Crystal, Symmetry, Case, experimental value, Theory, Remark, Result
1T-HfSe2, P-3m1, -, band gap = 1.13 eV (1T octahedral layered), SCAN, -, calculated widest DOS gap near the Fermi level EF 0.794 eV; calculated E_LUMO − E_HOMO 0.794 eV
Pt2Hf2S3Se5, P3m1, "point defect O_{i}^{0}, supercell size: 48 atoms, reference: pure elements", -, DFT (LDA), doubtful: it includes the strain energy of another functional's geometry, defect formation energy -2.21 eV